Calculated properties

Crystal; Symmetry; Case; Method; Remark; Result; experiment
AgBP2S6; -; sheet; r2SCAN+rVV10; -; theoretical smallest direct gap 1.520 eV; -
SrNi2Sb2; P-4m2; -; MACE-MPA-0 (machine-learned potential); without LO-TO splitting; highest zone-center phonon 180 cm-1; -
Ag3Cu3Sn2; R-3m, no. 166; -; PET-OMat-S (machine-learned potential); -; volume 17.1 Å³/atom; -
BaCaHf2O6; P4/mmm, no. 123; pressure: 5 GPa; PBE; -; "lattice constant a 4.119 Å; lattice constant c 8.234 Å; density 7.492 g/cm³; mean distance to the nearest neighbour 2.215 Å; mean distance from the Ca site to its 12 nearest neighbours 2.872 Å"; -
Cr2GeO4F2; Pnma, no. 62; -; PBEsol; "not the ground state; doubtful"; hole mass (harmonic mean over directions) 5.255 m_e; -
GaAlP2; P3m1, no. 156; -; PBE; -; "elastic constant C33 172.0 GPa; elastic constant C44 39.11 GPa; Poisson's ratio (Hill average) 0.249; Vickers hardness (empirical estimate) 7.225 GPa; longitudinal speed of sound in a polycrystal 6.737 km/s; transverse speed of sound in a polycrystal 3.894 km/s"; -
VHfZrNbO8; I-4, no. 82; pressure: 4.5 GPa; PBEsol; -; theoretical band gap 0.00 eV; -
GaAlN2; P3m1; -2.4% biaxial strain in the (0001) plane, other dimensions held; PBE; without LO-TO splitting; highest zone-center phonon 720 cm-1; -
BaIn2Te4; -; 2D sheet; PBE0@PBE; -; theoretical band gap 1.82 eV; -
GeSi11; Cm, no. 8; under biaxial strain of -2.4% in the (001) plane; LDA; -; "energy relative to the unstrained cell 14.30 meV/atom; mean in-plane stress, positive in tension -4.966 GPa"; -
CTi2O6; C2, no. 5; -; PBEsol; -; theoretical band gap 3.24 eV; -
InSi2VO8; I-4m2; -; mBJ; -; hole mass (harmonic mean over directions) 2.539 m_e; -
W4MoN5; P-6m2; -; revPBE; -; volume 10.4 Å³/atom; -
HoAgTe2; I41/amd, no. 141; -; PBEsol; doubtful; "density of states within about 0.2 eV of the Fermi level 0.908 states/eV per atom; spin polarisation near the Fermi level -70.89 %"; -
TaWS2Se2; P-6m2, no. 187; pressure: 2 GPa; PBE+D3(BJ); -; "lattice constant a 3.262 Å; lattice constant c 12.15 Å; density 8.704 g/cm³; mean distance to the nearest neighbour 2.494 Å; mean distance from the Ta site to its 6 nearest neighbours 2.560 Å"; -
CdZn5S6; P3m1, no. 156; -; mBJ; -; theoretical band gap 3.06 eV; -
Hf3Ge3Si6N16; P1, no. 1; -; r2SCAN; -; hole mass (harmonic mean over directions) 2.226 m_e; -
GaAl6Sb7; I-4m2; +1% biaxial strain in the (001) plane, other dimensions held; PBE; -; theoretical band gap 0.89 eV; -
polar orthorhombic HfO2; Pca21, no. 29; under biaxial strain of +0.75% in the (001) plane; LDA; -; volume 10.8 Å³/atom; unstrained HfO2 (P21/c): volume = 11.53 Å³/atom (diffraction)
ScGaN2; R-3m; -; PBE; -; "lattice constant a 3.138 Å; lattice constant c 14.93 Å; density 5.585 g/cm³; mean distance to the nearest neighbour 2.186 Å"; -
Na2Mg2CS; P4mm, no. 99; under biaxial strain of -0.75% in the (001) plane; PBEsol; -; "energy relative to the unstrained cell 0.625 meV/atom; mean in-plane stress, positive in tension -0.723 GPa"; -
Cd4Be3SeTe6; R3m, no. 160; -; PET-MAD-S 1.6 (machine-learned potential); -; "shear modulus (Hill average) 19.34 GPa; Young's modulus (Hill average) 50.78 GPa; elastic constant C11 70.10 GPa; elastic constant C12 29.25 GPa; elastic constant C13 28.97 GPa; elastic constant C33 95.47 GPa"; -
In2GaAlP4; P3m1, no. 156; P3m1 atomic arrangement with 10% mixed pairs; PBE; -; "density 3.966 g/cm³; mean distance to the nearest neighbour 2.447 Å; lattice constant a 4.041 Å; lattice constant c 26.66 Å"; -
NiAs-type SnCu; P63/mmc, no. 194; pressure: 9 GPa; LDA; -; theoretical band gap 0.00 eV; -
SnSi2; Imma; on the lattice of GeSi2; PET-MAD-S 1.6 (machine-learned potential); -; bulk modulus 130 GPa; -
wurtzite AlN; P63mc; -; PBEsol; -; static dielectric constant 8.7; static permittivity = 9 (approximate)
K2MnFeF8; P21/c, no. 14; -; PBE+U; -; largest spin moment on one atom 4.410 μB; -
A15 Nb3Ge; -; -; r2SCAN; -; "lattice constant a 5.145 Å; density 8.569 g/cm³; mean distance to the nearest neighbour 2.648 Å"; a = 5.168 Å (cubic, X-ray diffraction), density = 8.47 g/cm³ (β-W type, X-ray density)
Pb2HfZrO6; R3m, no. 160; under biaxial strain of +2.4% in the (11-20) plane; vdW-DF-cx; doubtful; hole mass (harmonic mean over directions) 1.786 m_e; -
CuCoNi2Al4; Pmmm; -; PET-OMat-S (machine-learned potential); -; formation energy -0.53 eV/atom; -
In2GaAlSb4; P1, no. 1; -; PBE; -; theoretical band gap 0.00 eV; -
Pb2SnTiO6; P4mm; -1% biaxial strain in the (001) plane; MACE-MPA-0 (machine-learned potential); -; volume 14.0 Å³/atom; -